Calculated properties

We ran PBE on c-boron monoarsenide (strained +3.38% in shear between [001] and [110]) and found that its lowest optical phonon at the zone centre (negative if imaginary) is 663.0 cm⁻¹, its mean electronic relative permittivity is 9.900 and its long-wavelength refractive index (mean over directions) is 3.146. Experimentally, unstrained BAs (F-43m) has a refractive index of 3.29 (at 657 nm, Fabry-Perot interference).
When a sheet of TiS2 (on the lattice of TiSe2) is calculated with LDA, the lowest optical phonon at the zone centre (negative if imaginary) is 86.12 cm⁻¹.